Simulation summary

Compound	Symmetry	System	Theory	Remark	Volume [Å³/atom]	expt.
Hf2GeSi2	P4/mbm, #127	-	OFR2	-	16.9	-
Ti4AlN3	P6_3/mmc, #194	under biaxial strain of +2.4% in the (0001) plane	PBEsol	-	11.4	unstrained Ti4AlN3 (P63/mmc): volume = 11.33 Å³/atom (diffraction)
Tl2SeCl4Br2	I4/mmm, #139	under biaxial strain of -3% in the (001) plane	PBEsol	-	26.2	-
niobium	Im-3m, #229	under biaxial strain of -0.8% in the (110) plane	HSE06	-	17.8	unstrained Nb (Im-3m): volume = 17.98 Å³/atom (diffraction)
FeCo5Zn2	I4/mmm	-	PBEsol	-	11.1	-
Bi3SbSeTe5	Pm, #6	-	r²SCAN+D3(BJ)	-	33.5	-
AgAl2Te4	P-42m, #111	-	rMS-RPBEl	-	32.5	-
Rb2KCu3P2	R-3m, #166	-	HSE06	-	25.8	-
CsCl-type PdIn	-	under biaxial strain of +1.2% in the (110) plane	r2SCAN	-	17.7	-
SrAuNiBiSb	P4/nmm, #129	-	PET-OMat-S (machine-learned potential)	-	24.3	-
Mn16GaGe	C2/m, #12	-	r2SCAN	-	10.8	-
SnSiO4	Cmmm	-	rigid-ion Morse (force field)	-	10.1	-
CdSbO2F	P21/m	-2% uniaxial strain along [010]	SevenNet-l3i5+D3(BJ) (machine-learned potential)	-	15.6	-
ordered Cd0.5Hg0.5S0.25Te0.75	P3m1, #156	under biaxial strain of -1% in the (0001) plane	PBEsol	-	31.6	-
Ga7NP3As3	R3m, #160	-	MACE-MPA-0 (machine-learned potential)	-	20.8	-
CrVZrN3	P3m1, #156	under biaxial strain of +1.5% in the (0001) plane	r2SCAN	doubtful	10.3	-
Ga3AlP2As2	Fmm2	+1.5% biaxial strain in the (100) plane	r2SCAN	-	22.0	-
beta-CeZnPO	-	under biaxial strain of -0.75% in the (10-10) plane	PBEsol	-	16.8	-
YCoGa5	P4/mmm, #123	-	MACE-MPA-0 (machine-learned potential)	-	17.5	-
Co3Al	P4/mmm, #123	-	PBEsol	-	10.9	-
V4ZnC2As	P-6m2, #187	-	PBEsol	-	11.6	-
Zr3NiO	Cmcm, #63	under biaxial strain of +2.25% in the (010) plane	PBEsol	-	16.0	-
BaZnAlGa2	Imm2, #44	-	HSE06	-	22.4	-
YFeIrSi2	I-4m2, #119	under biaxial strain of -1% in the (001) plane	PBEsol	-	15.2	-